1. TiSnO3 (R3m): r2SCANh theoretical band-gap energy 2.52 eV [experiment: TiSnO3 (R-3): band gap 1.82 eV (powder, diffuse reflectance)]
2. YTc2 (#227): r2SCAN B0 176 GPa
3. ZrAsTe (P4/nmm): optB86b-vdW volumetric mass density 6.98 g/cm³, energy relative to competing phases 48 meV atom⁻¹, density of states at the Fermi energy 0.33 per eV per atom
4. Ca4TlSn3 (#123): r2SCAN, from the optical spectrum Drude plasma energy ħω_p 5.82 eV
5. BaSr3In8Ge15 (#146), temperature: 300: r2SCAN r2SCAN BTE lattice thermal conductivity along c at room temperature 0.30 W/(m·K)
6. CrRhF6 (R-3), temperature: 300: HSE06 (remark: without scattering by spins) lattice thermal conductivity along the most conductive direction at room temperature from the Boltzmann transport equation with HSE06 25.37 W/(m·K), isotopically pure mean κL at room temperature (HSE06, BTE) 19.45 W/(m·K), 300 K lattice thermal conductivity (LTC) along a from the Peierls–Boltzmann equation using HSE06 16.48 W/(m·K), bb component of the lattice thermal conductivity tensor at room temperature (BTE with HSE06 force constants) 16.48 W/(m·K), BTE-predicted c-direction phonon thermal conductivity κph at room temperature in HSE06 25.37 W/(m·K)
7. BeSc2S4 (#227), (310) slab: r2SCAN ionisation energy 5.47 eV
8. Ti2SnO6 (C2/c): r2SCAN elastic shear modulus 90 GPa, elastic modulus (E) 236 GPa
9. RbKCdSn (Pmmn), (021) surface: r2SCAN (remark: perhaps lowered by a distortion) specific surface energy 0.34 J m⁻²
10. Na2AuSb (#63): r2SCAN+rVV10 volumetric mass density 6.03 g/cm³, energy relative to competing phases -45 meV atom⁻¹, cohesive energy (E_coh) 2.73 eV/atom
11. ordered Mg0.8Zn0.2Se (#160): r2SCAN+rVV10 LTC in the direction of easiest heat flow at room temperature from the phonon Boltzmann equation at the r2SCAN level 15.03 W/(m·K)
12. KMnHTe (#156): HSE06 theoretical band-gap energy 2.90 eV
13. Ga2SbTe (#164): r2SCAN+rVV10 atomic volume 29.6 Å³ per atom
14. bismuth triborate (#14), temperature: 300: Boltzmann equation in PET-MAD, on a structure that the potential relaxed and DFT didn't directionally averaged lattice contribution to the thermal conductivity at room temperature (MLFF + BTE) 2.07 W/(m·K), lattice contribution to the thermal conductivity at room temperature, maximum over all directions (Boltzmann transport, machine-learnt potential) 2.56 W/(m·K), smallest principal value of the MLIP-based BTE lattice thermal conductivity tensor at room temperature 1.49 W/(m·K), anisotropy factor κ_lat(max)/κ_lat(min) at room temperature from the BTE with MLIP force constants 1.71, average isotopically pure lattice thermal conductivity at room temperature (BTE, machine-learning potential) 2.10 W/(m·K), average phonon linewidth-to-frequency ratio at room temperature from the Boltzmann transport equation with a machine-learned interatomic potential 2.03 %
15. chalcopyrite ZnSiP2 (I-42d): r2SCAN B0 94 GPa [experiment: bulk modulus 97.5 GPa (powder)]
16. Zn4In2As3I5 (#25), carriers: both: HSE06 with spin-orbit coupling where it matters conduction-band effective mass 0.16 m_e